First-principles data

Compound  Symmetry  Case  measured  Functional  Remark  Result
BaCaV2O6  Cmcm, No. 63  -  -  PBE+U  -  magnetic moment 0.00 μB/atom
Ag3Co  Imm2  -  -  GGA-PBEsol  -  density of states within about 0.2 eV of the Fermi level 1.021 states/eV per atom; mean Fermi velocity 2.631 10⁵ m/s; spin polarisation near the Fermi level -69.59 %; largest spin moment on one atom 1.671 μB
CuAu-ordered InGaP2  -  biaxial ε∥ = -1.5%, (001) plane  -  GGA-PBE  -  volume 23.2 Å³/atom
YGaN2  R-3m, No. 166  -  -  GGA-PBEsol  -  volume 11.8 Å³/atom
LiAuSb  P-43m, No. 215  -  -  r2SCAN+D3(BJ)  -  density of states within about 0.4 eV of the Fermi level 0.414 states/eV per atom; energy relative to the F-43m order 98.61 meV/atom
tungsten disulfide (WS2)  P6_3/mmc, No. 194  keeping the WSe2 lattice  WS2 (P63/mmc): smallest direct gap 1.97 eV (roughly, as the A exciton's energy, at an unstated temperature, by spectroscopic ellipsometry, on exfoliated multilayer flakes)  B3PW91  -  calculated band gap 1.46 eV
Fe2PtNi  Pmmm, No. 47  +2.4% [010] uniaxial strain, lateral dimensions fixed  -  GGA-PBEsol  -  density of states within about 0.2 eV of the Fermi level 0.647 states/eV per atom; mean Fermi velocity 4.102 10⁵ m/s; spin polarisation near the Fermi level -42.85 %; largest spin moment on one atom 2.708 μB; energy relative to the unstrained cell 6.465 meV/atom; uniaxial stress, positive in tension 7.131 GPa
aluminum phosphide (AlP)  Pa-3, No. 205  -  -  GGA-PBEsol  -  volume 18.6 Å³/atom
Cu4ICl3  P-43m  -1% biaxial strain in the (111) plane  -  GFN1-xTB (tight binding)  -  hole mass (harmonic mean over directions) 1.894 m_e; energy relative to the unstrained cell 1.158 meV/atom; mean in-plane stress, positive in tension -0.817 GPa
Gd2SeS  R-3m, No. 166  -  -  GGA-PBEsol  -  volume 22.4 Å³/atom
platinum disulfide (PtS2)  -  2D sheet  -  HSE  -  electron affinity 4.41 eV
WMoPt3Al7  P312  -1.5% biaxial strain in the (11-20) plane  -  PET-OMat-S (machine-learned potential)  -  volume 15.1 Å³/atom
TiSiC2  R3m  -  -  r²SCAN  -  hole mass (harmonic mean over directions) 1.365 m_e; shear modulus (Hill average) 77.55 GPa; Young's modulus (Hill average) 204.9 GPa; elastic constant C11 360.3 GPa; elastic constant C12 108.0 GPa
Ruddlesden-Popper Sr2MnO4  -  -  -  GGA-PBEsol  not the ground state; doubtful  density of states within about 0.2 eV of the Fermi level 0.088 states/eV per atom; spin polarisation near the Fermi level 98.45 %
Ru3Co  Pmm2, No. 25  keeping the Ru3Rh lattice  -  BLYP  -  calculated band gap 0.00 eV
Mn6AlGaC2  Fm-3m  -0.8% uniaxial strain along [111]  -  CHGNet 0.3.0 (machine-learned potential)  -  volume 11.0 Å³/atom